Computed values

We ran LDA on ordered HgS0.4Se0.4Te0.2 [I-4m2] (remark: doubtful: it includes the strain energy of another functional's geometry) and found that its formation energy is -0.13 eV/atom.
We ran PBEsol on intermetallic Fe2Co3Ag3 [P4mm] (uniaxial strain ∥ [001]: +0.75%) and found that its volume is 13.2 Å³/atom.
When WGe2 (tungsten germanide) [I4/mmm] (under 3 GPa) is calculated with PBE (remark: without LO-TO splitting), the highest zone-center phonon frequency is 267 cm-1.
When TlGaSe2 (thallium gallium selenide) [I222] (uniaxial strain ∥ [010]: +3%) is calculated with PET-OMat-S (machine-learned potential), the energy relative to the unstrained cell is 2.069 meV/atom and the uniaxial stress, positive in tension is 0.770 GPa.
When LiCaN (lithium calcium nitride) [Pnma] (biaxial ε_∥ = +2%, (001) plane) is calculated with PET-OMat-S (machine-learned potential), the volume is 14.7 Å³/atom.
We ran CHGNet 0.3.0 (machine-learned potential) on rutile HfO2 [P42/mnm] and found that its volume is 12.7 Å³/atom. In the lab, HfO2 (P21/c) shows a volume of 11.53 Å³/atom (diffraction).
We ran SevenNet-l3i5+D3(BJ) (machine-learned potential) on CuGaBr4 [C2/m] and found that its lowest optical phonon at the zone centre (negative if imaginary) is -37.52 cm⁻¹.
When TiTa2NbC4 (titanium tantalum niobium carbide) [Cmmm] (biaxial ε_∥ = -1.6%, (001) plane) is calculated with LDA, the density of states within about 0.2 eV of the Fermi level is 0.323 states/eV per atom, the energy relative to the unstrained cell is 12.60 meV/atom and the mean in-plane stress, positive in tension is -11.88 GPa.
We ran PBE on wurtzite GaP (biaxial ε_∥ = +1%, (0001) plane) and found that its lowest optical phonon at the zone centre (negative if imaginary) is 77.48 cm⁻¹.
We ran PBEsol on ScAlIn2O6 (scandium aluminum indium oxide) [R3] (under biaxial strain of +2.4% in the (10-10) plane, other dimensions fixed) and found that its energy relative to the unstrained cell is 14.49 meV/atom and its mean in-plane stress, positive in tension is 8.646 GPa.
When wolframite-type ScTaO4 (uniaxial strain ∥ [100]: -1%) is calculated with rev-vdW-DF2, the calculated smallest direct gap is 4.019 eV.
We ran PBE on HfWO5 [I4mm] (remark: doubtful) and found that its hole mass (harmonic mean over directions) is 1.631 m_e.
We ran r²SCAN0 on BiSbTe3 [R3m] and found that its calculated smallest direct gap is 0.903 eV.
We ran MACE-MPA-0+D3(BJ) (machine-learned potential) on MgZn6O7 [C2/m] (remark: without LO-TO splitting) and found that its highest zone-center phonon frequency is 519 cm-1.
When TiZr2TaSi4 (titanium zirconium tantalum silicide) [Pmm2] is calculated with LDA (VWN), the density of states within about 0.2 eV of the Fermi level is 0.539 states/eV per atom.
We ran PET-OMat-S (machine-learned potential) on CsYCr2O6 [P4/mmm] and found that its lowest optical phonon at the zone centre (negative if imaginary) is -130.6 cm⁻¹.
When BaPbTeSe [R3m] (+0.5% uniaxial strain along [0001]) is calculated with PBE, the volume is 36.6 Å³/atom.
We ran PBE on Ca3HfCAs2 [P-6m2] and found that its volume is 24.3 Å³/atom.
We ran PBEsol on NaAuCl2 (sodium gold chloride) [Amm2] and found that its density is 5.593 g/cm³, its mean distance to the nearest neighbour is 2.654 Å, its lattice constant a is 3.868 Å, its lattice constant b is 3.627 Å, its lattice constant c is 12.31 Å and its mean distance from the Au site to its 5 nearest neighbours is 2.668 Å.
When ordered InP0.5As0.5 [P-4m2] is calculated with PBEsol, the volume is 26.7 Å³/atom.
When TiSiC2 [P63mc] (-4.5% strain along [1-100], no Poisson relaxation) is calculated with PW91, the mean electron effective mass is 0.37 m_e.
When BiSbSe2 [P3m1] is calculated with LAK (remark: doubtful: it includes the strain energy of another functional's geometry), the formation energy is -0.14 eV/atom.
When CrSn9O20 (chromium tin oxide) [C2/m] is calculated with PBE+U, the largest spin moment on one atom is 2.230 μB.
We ran LDA on ordered Zr0.5Ti0.5O2 [Cm] (biaxial ε_∥ = +1%, (001) plane) and found that its calculated smallest direct gap is 2.864 eV. In experiments on unstrained Zr0.5Ti0.5O2 (alloy, Pbcn), the band gap is 3.65 eV (diffuse reflectance at room temperature).